Simulation summary

Within BEEF-vdW, cubic perovskite BaNbO3 (Pm-3m) is found to have an atomic volume of 14.1 A^3/atom. When it is measured, the volume is 13.18 Å³/atom (diffraction).
rhombohedral BaTiO3 (R3m) (-2.4% uniaxial strain along [1-100]) was studied in rigid-ion Morse (force field) (remark: doubtful), where its atomic volume equals 12.7 A^3/atom. As measured, unstrained BaTiO3 (R3m) has a volume of 12.84 Å³/atom (diffraction).
Within PBEsol0, InFeF6 (P-1) (uniaxial [11-20] strain of -1.5%) is found to have an atomic volume of 14.0 A^3/atom.
Within r2SCAN+rVV10, aluminium monosulfide (AlS) (Fmm2) is found to have an atomic volume of 22.1 A^3/atom.
Within optB88-vdW, HfTiMoPt (P4mm) is found to have an atomic volume of 17.0 A^3/atom.
Zr2WC2 (R3m) was studied in r²SCAN, where its atomic volume equals 14.0 A^3/atom.
Within PET-OMat-S (machine-learned potential), InNbO4 (Pnc2) is found to have an atomic volume of 12.7 A^3/atom. Experimentally, InNbO4 (P2/c) has a volume of 11.96 Å³/atom (diffraction).
CaCu2GaSi (I4mm) was studied in PBEsol, where its atomic volume equals 16.5 A^3/atom.